- phosphorus sesquisulfide (210) surface [Pnma, #62]: r2SCAN+rVV10 surface energy σ 0.14 J/m^2
- hafnium zirconium nitride (HfZr5N3) [Cmmm, #65]: linear response in r2SCAN electron-phonon coupling constant λ 0.42
- indium rhenium oxide (In6ReO12) [R-3, #148], (0001) facet: r²SCAN surface energy σ 0.76 J/m^2
- scandium zirconium oxide (Sc2Zr5O13) [R3, #146]: r2SCAN, for one domain at 0 K unsigned longitudinal piezoelectric modulus d in the c direction 9.8 pC/N
- intermetallic DyAgTl2 [I4/mmm, #139]: r²SCAN E_f -0.29 eV/atom
- Sm3CuO [Cmcm]: r²SCAN (remark: 4f moments left out) maximum magnetic moment on an individual atom 0.03 μ_B, μ_0M_s 0.03 T, abs(P(E_F)) 0.00 %
- AuCrO4 [P-1]: r2SCAN+U calculated direct gap E_g^dir 0.83 eV
- intermetallic BaSn5 [P6/mmm, #191]: isotropic Eliashberg theory in PBEsol superconducting T_c within the isotropic approximation to Eliashberg theory 3.1 K; vs experiment: superconducting temperature = 4.4 K (roughly, by magnetisation and heat capacity, on a single crystal)
- Sn5Te6 [C2/m], (10-1) surface: r²SCAN WF 4.73 eV
- scandium indium telluride (ScInTe2) [R-3m, #166]: HSE06 D_calc 5.56 g/cm^3, ΔE vs. competing phases 25 meV per atom
- calcium zirconium nitride (CaZrN2) [R-3m, #166]: r²SCAN D_calc 4.98 g/cm^3, ΔE vs. competing phases -161 meV per atom, cohesive energy per atom 6.10 eV/atom
- sodium magnesium fluoride (Na2Mg3F8) [Cmcm, #63]: r2SCAN+rVV10 D_calc 3.04 g/cm^3, ΔE vs. competing phases 58 meV per atom, cohesive energy per atom 4.70 eV/atom
- Bi2AsSe (01-18) surface [R-3m, #166]: r2SCAN+rVV10 (remark: perhaps lowered by a distortion) surface energy σ 0.31 J/m^2
- intermetallic MnFe2Ga3 [Cmmm, #65]: r2SCAN+DMFT at 600 K with a fixed double counting resistivity change with the assumed scattering rate scaled by 0.1 5 %, DMFT-calculated S²/ρ in the PM phase at 600 K 0.0 μW/(cm K²), DMFT electronic thermal conductivity κ_e at 600 K 8.9 W m-1 K-1
- strontium indium fluoride (Sr2InF7) [P21/c, #14]: r²SCAN D_calc 5.04 g/cm^3, ΔE vs. competing phases -28 meV per atom, cohesive energy per atom 4.92 eV/atom
- potassium lead sulfide (KPb4S5) [C2/m, #12]: r2SCAN+rVV10 shear modulus μ 21 GPa, E-modulus 55 GPa
- hafnium zirconium nitride (Hf2ZrN4) [Cmcm, #63]: r²SCAN bulk modulus B_0 246 GPa
- M'-type lutetium tantalate: G0W0 from r2SCAN N_v*K* (electrons, G_0W_0) 2.1, G₀W₀ conduction-band effective mass in the light-mass direction 1.40 m₀, m_e* (G0W0, heaviest direction) 3.39 m₀, assured electron complexity factor (G0W0) 2.1, assured electron DOS mass m_de from one-shot GW 3.74 m₀
- ZrGeTe4 [Cmc21]: HSE06 calculated direct gap E_g^dir 0.74 eV
- TlPb [P4/mmm], spin-orbit: if heavy: Ziman's formula (on r2SCAN's electron-phonon coupling, with PBEsol's spin-orbit correction) temperature coefficient of the phonon-limited resistivity at 300 K (r2SCAN, with any spin-orbit correction) 0.335 % per K
- CaNdMgTaO6 [Pc, #7]: HSE06 mean atomic volume 12.1 Å³/atom
- lithium tantalum selenide (LiTa2Se4) [Pnnm, #58]: r2SCAN+rVV10 shear modulus μ 38 GPa, E-modulus 94 GPa
- intermetallic LiSc3Ru2 [P4/mmm, #123]: anisotropic Eliashberg theory in r2SCAN anisotropic Eliashberg T_c (r2SCAN, with any spin-orbit correction) 0.0 K
- titanium vanadium carbide (TiV2C2) [Immm, #71], (001) facet: r²SCAN WF 2.64 eV
- zirconium titanium oxide (Zr2TiO6) [Pbcn, #60]: r2SCAN, of the electrons alone, at long wavelengths birefringence 0.169, n 2.327
- calcium indate [Pnma, #62]: r²SCAN shear modulus μ 71 GPa, E-modulus 183 GPa
- intermetallic Ca2Zn7Ga (110) surface [Amm2, #38]: r²SCAN WF 3.96 eV
- Zr2SiAs3 [P-4m2, #115]: r²SCAN line resistivity at 8 nm linewidth and 300 K (square cross-section, r2SCAN with any spin-orbit coupling correction) 42.6 micro-ohm cm, Drude momentum relaxation time of electrons at 300 K in r2SCAN, with any spin-orbit coupling correction included 10.9 fs, ρ_ph(77 K) from Ziman's formula (r2SCAN, with any SOC correction) 4.29 micro-ohm cm, ħω_p (r2SCAN, incl. any SOC correction) 3.80 eV, temperature coefficient of the phonon-limited resistivity at 300 K (r2SCAN, with any spin-orbit correction) 0.371 % per K, resistivity anisotropy ρ_max/ρ_min 6.64
- strontium indium germanide (Sr3In2Ge) [Cmcm, #63]: r2SCAN with the coupling to phonons electronic heat capacity coefficient calculated with r2SCAN, after any correction for spin-orbit interaction 7.47 mJ/(mol K²)
- SrNi2Al5 [Immm]: r²SCAN mean atomic volume 17.4 Å³/atom
- potassium ditelluride [P63/mmc, #194]: r²SCAN lattice thermal conductivity κ_a at 300 K from r2SCAN BTE calculations 0.64 W m-1 K-1, κ_L along b at 300 K (r2SCAN, phonon BTE) 0.64 W m-1 K-1, lattice thermal conductivity κ_L in the c direction at 300 K from the phonon BTE with the r2SCAN functional 0.40 W m-1 K-1, cutoff MFP giving half of the total lattice thermal conductivity at 300 K by the BTE with the r2SCAN meta-GGA 8.2 nm, r2SCAN-BTE orientationally averaged lattice thermal conductivity at 300 K in the isotopically pure limit 0.56 W m-1 K-1, fractional four-phonon contribution to the inverse lifetime of heat-carrying phonons at 300 K from Boltzmann transport theory at the r2SCAN level 14.6 %
- orthorhombic barium chloride [Pnma, #62]: perturbation theory for the Raman spectrum (r2SCAN, on optB86b-vdW's modes) Raman scattering efficiency of the strongest peak above 50 cm⁻¹ 20.8 10⁻⁹ per cm and steradian, total Raman efficiency S_tot for shifts above 50 cm⁻¹ without LO lines 147.1 10⁻⁹ per cm and steradian, strongest-peak-to-total Raman area ratio A_peak/A_total 14 %